First-principles data

When carborundum in P3m1, #156 (-1% biaxial strain parallel to (11-20)) is calculated with MEAM (force field), the average volume per atom is 10 Å³ per atom. Measurements on unstrained SiC (R3m) find a volume of 10.35 Å³/atom (diffraction).

We ran PET-OMat-S (machine-learned potential) on CoF6Y in R-3, #148 and found that its average volume per atom is 15 Å³ per atom.